DFT (r2SCAN) predicts that strontium silver antimonide (SrAg4Sb2) (space group R-3m) has a unit-cell edge length a of 4.748 angstrom and a lattice parameter c of 25.36 angstrom. As measured, it has a = 4.74, c = 25.029 Å (trigonal CaCu4P2-type, hexagonal setting, X-ray diffraction).
Stillinger-Weber (force field) gives the (100) ordered Cd0.2Hg0.8S surface (space group I-4m2) (8.5 Å thick film) an E_surf of 0.71 J m⁻².
DFT (PBE) gives the (110) chalcopyrite CuGaS2 surface (5.7 Å thick film) a calculated bandgap energy of 1.07 eV. As measured, bulk CuGaS2 (chalcopyrite, I-42d) has a band gap of 2.43 eV (direct).
PET-OMat-S (machine-learned potential) gives the (10-10) hcp Ir surface (space group P63/mmc) (7.1 Å thick film) an E_surf of 2.19 J m⁻².
SCAN predicts that the (11-20) Al1 Ga1 P1 Sb1 surface (space group P3m1) (12.3 Å thick film) has an electron affinity χ of 3.98 eV.
DFT (r2SCAN) predicts that the (11-20) Mg3 S1 Te2 surface (space group P3m1) (6.5 Å thick film) has an electron affinity χ of 3.09 eV.
DFT (PBEsol) predicts that a (0001) slab of Co-Ga compound Co3Ga (space group P63/mmc) (8.1 Å thick film) has an E_surf of 1.93 J m⁻².
DFT (PBE) predicts that Si2SnC (space group P31m) has a direction-averaged hole mass m_h (harmonic mean) of 0.259 m_0.
hybrid DFT (HSE06) gives P_{Se} (site 3 of 3) in a sheet of Mo1 S3 Se3 W2 (dopant: P, 16.7%) (remark: doubtful) a vacuum work function of 5.85 eV.
HSEsol predicts that the (10-10) surface of w-BN (space group P63mc) (6.6 Å film) has an electron affinity χ of 0.98 eV. As measured, BN (cubic, F-43m) has an electron affinity of -0.3 eV.
DFT (PBE) gives the (10-10) ε-TaN surface (space group P-62m) (7.5 Å thick film) a vacuum work function of 4.32 eV. When TaN (phase not stated) is measured, the work function is 4.3 eV (film, approximate, gate metal).
HSEsol predicts that wurtzite AlN (space group P63mc) has a calculated largest gap near E_F of 5.367 eV and a calculated ε(lowest unoccupied) − ε(highest occupied) of 5.367 eV. When it is measured, the band gap is 6.2 eV (adamantine, 300 K).